In the lab, Ca2MnO4 (I41/acd) shows an ordered moment of 2.6 μB (for Mn, 1.5 K, neutron powder diffraction). DFT (r2SCAN) predicts that Ca2MnO4 (I41/acd) has a largest single-site spin moment (m<sub>max</sub>) of 2.760 μ_B. In the lab, FeTa2O6 (P42/mnm) shows an ordered moment of 4.08 μB (for Fe). mBJ gives trirutile FeTa<sub>2</sub>O<sub>6</sub> (in the ferromagnetic phase) a largest single-site spin moment (m<sub>max</sub>) of 3.710 μ_B. SCAN predicts that a two-dimensional (2D) nanosheet of MnBi<sub>2</sub>Te<sub>4</sub> (under an in-plane biaxial strain of +3%) has a largest single-site spin moment (m<sub>max</sub>) of 4.403 μ_B. DFT (r2SCAN) predicts that orthorhombic V<sub>5</sub>MnO<sub>9</sub>F<sub>3</sub> (Amm2) has a largest single-site spin moment (m<sub>max</sub>) of 4.350 μ_B. PBE+U gives orthorhombic LiBiVO<sub>4</sub> (Imma) a largest single-site spin moment (m<sub>max</sub>) of 1.080 μ_B. DFT (r2SCAN) predicts that HgNiAs2O7 (C2/c) has a largest single-site spin moment (m<sub>max</sub>) of 1.710 μ_B. DFT-PBE predicts that cubic Cs<sub>2</sub>AgTiF<sub>6</sub> (Fm-3m) (with the lattice vectors of Rb<sub>2</sub>AgTiF<sub>6</sub>) has a largest single-site spin moment (m<sub>max</sub>) of 0.712 μ_B. DFT-PBE gives tetragonal MgMnTe<sub>2</sub> (P-4m2) (remark: not the ground state) a largest single-site spin moment (m<sub>max</sub>) of 4.156 μ_B.